Calculations on TaNb2VO10 in Pm (+1.2% uniaxial strain along [010]) with DFT-HSE06 yield a calculated minimum vertical band gap of 3.043 eV. Calculations on lanthanum lutetium oxide in P3m1 (+3% biaxial strain in the (0001) plane) with HSE03 yield a calculated minimum vertical band gap of 4.979 eV. When LaLuO3 (Pnma) is measured, the optical gap is 5.6 eV (at an unstated temperature, on a single crystal).